DFT results

In experiments on BaSrTi2O6 (alloy, Pm-3m), the smallest direct gap is 3.96 eV (film, optical transmittance).
Q: What does HSE03 give for BaSrTi2O6 (space group P4/mmm)?
A: The calculated direct gap Eg,dir is 3.183 eV.

Measurements on GaP (F-43m) find a volume of 20.24 Å³/atom (diffraction).
Task: estimate the GFN1-xTB (tight binding) result for GaP (space group No. 166).
Answer: V/N 24 Å³ per atom

Q: What does WC give for an atomically thin sheet of BiVBr6 (+3% uniaxial strain along a shortest lattice vector)?
A: The CBM depth below vacuum is 5.7 eV.

Task: estimate the PET-OMAD-S (machine-learned potential) result for K4ZnBiAs (space group No. 160).
Answer: V/N 39 Å³ per atom

Q: What does PET-OMat-S (machine-learned potential) give for Ni3B (space group No. 62) (+1.2% uniaxial strain along [010])?
A: The strain energy is 0.805 meV atom⁻¹ and the longitudinal stress in uniaxial tension (+) or compression (−) is 2.254 GPa.

Task: estimate the vdW-DF result for ordered Hf0.25Zr0.75O2 (space group No. 115).
Answer: V/N 12 Å³ per atom

Q: What does PET-MAD-S 1.6 (machine-learned potential) give for CdMgC2S6 (space group No. 148) (+1% biaxial strain in the (0001) plane)?
A: The V/N is 20 Å³ per atom.

Task: estimate the LDA result for Y3Ni13B2 (space group No. 191).
Answer: DOS near EF (about ±0.4 eV) 0.780 states/eV per atom and highest spin magnetic moment among all atomic sites 0.001 μ_B

Q: What does LDA give for SbBP2 (space group P3m1)?
A: The V/N is 17 Å³ per atom.

Q: What does HSEsol give for ordered Cd0.5Zn0.5S (space group No. 156) (+2% uniaxial strain along [0001])?
A: The calculated direct gap Eg,dir is 2.226 eV.

Q: What does GGA-PBE give for TaNbO5 (space group No. 6) (+3% uniaxial strain along [001], other dimensions held)?
A: The calculated band gap is 1.7 eV.

Task: estimate the PET-MAD-S 1.6 (machine-learned potential) result for Cu2PbGeSe4 (space group No. 82) (remark: without LO-TO splitting).
Answer: ω_max(Γ) 232 cm⁻¹

Task: estimate the GGA-PBEsol result for SrLaFe2O6 (space group No. 123) (-1% uniaxial strain along [001]).
Answer: DOS near EF (about ±0.2 eV) 0.319 states/eV per atom, spin polarisation near the Fermi level -50.09 %, highest spin magnetic moment among all atomic sites 2.668 μ_B, strain energy 0.915 meV atom⁻¹ and longitudinal stress in uniaxial tension (+) or compression (−) -2.572 GPa

Task: estimate the r2SCAN+D3(BJ) result for CuAu-ordered GaAs0.5Sb0.5.
Answer: Debye characteristic temperature from elastic data 303.4 K

Task: estimate the GGA-PBE result for Ta2NbN3 (space group Pmc21) (+1.5% biaxial strain in the (100) plane).
Answer: DOS near EF (about ±0.4 eV) 0.127 states/eV per atom, strain energy 10.06 meV atom⁻¹ and mean in-plane normal stress in the tension-positive convention 9.293 GPa

Task: estimate the LAK result for BiSb3S6 (space group No. 160).
Answer: directionally averaged hole effective mass (harmonic mean) 0.279 m_e